| compound | space group | case | functional | result | observed |
|---|---|---|---|---|---|
| PbSiF6 | R-3 | - | r2SCAN | calculated band gap E_g 6.3 eV | - |
| Si3C | P3m1 | 3 GPa | PBEsol | lattice parameter a 3.315 Å; length of lattice vector c 17.74 Å; crystallographic density D_x 2.841 g/cm³; average nearest-neighbour interatomic distance 2.003 Å; distance from silicon to the closest atom in its first coordination shell 1.891 Å; maximum first-shell bond length around silicon 2.326 Å | - |
| ZrMoSe4 | - | free-standing 2D crystal, uniaxial ΔL/L_0 = +2% along the in-plane direction orthogonal to a shortest lattice vector | PW91 | mean density of states in a window of roughly ±0.2 eV centred on E_F 0.542 states/eV per atom | - |
| YMn6Sn6 | P6/mmm | lattice fixed to that of ZrMn6Sn6 | PBEsol | average nearest-neighbour interatomic distance 2.707 Å; mean distance d_avg of the 20 nearest atoms from the Y site 3.284 Å | - |
| Co3NiSi8 | C2/m | +1% biaxial strain parallel to (001), zero out-of-plane strain | MACE-MPA-0 (machine-learned potential) | E_strain 3.397 meV atom⁻¹; average in-plane stress (tensile positive) 4.036 GPa | - |
| Zr3InN4 | Pm-3m | - | PBE | cell volume per atom 13 A^3/atom | - |
| TiOCl | Pmmn | +3% biaxial strain in the (001) plane | r2SCAN+D3(BJ) | lattice parameter a 3.343 Å; b-axis length 4.117 Å; length of lattice vector c 7.223 Å; crystallographic density D_x 3.317 g/cm³; average nearest-neighbour interatomic distance 2.165 Å; maximum first-shell bond length around titanium 2.060 Å | TiOCl (Pmmn): a = 3.354 Å (295 K, powder X-ray Rietveld refinement, on the paper's own axes); unstrained TiOCl (orthorhombic, Pmmn): density = 3.14 g/cm³ |
| Al6PAs3Sb2 | P3m1 | - | HSE06@PBE | calculated band gap E_g 1.0 eV | - |
| GeTiO4 | P21/c | - | MACE-MPA-0 (machine-learned potential) | ΔH_f -2.5 eV per atom | - |
| Li4TaBiNb2O12 | R3 | uniaxially strained by -3% along [0001] | PBEsol | avg. transverse strain ε_T 0.878 % | - |
| VNiSi | F-43m | applied [001]–[110] shear of +1.12% | PBEsol | mean density of states in a window of roughly ±0.2 eV centred on E_F 1.323 states/eV per atom; mean Fermi speed 1.448 10⁵ m/s; spin polarisation near the Fermi level 77.56 %; largest on-site spin moment 0.742 Bohr magnetons; E_strain 0.480 meV atom⁻¹; τ_shear 1.040 GPa | - |
| Y4MnFe3Si4 | P-4m2 | - | PBE | net spin moment 0.2 μ_B/atom | - |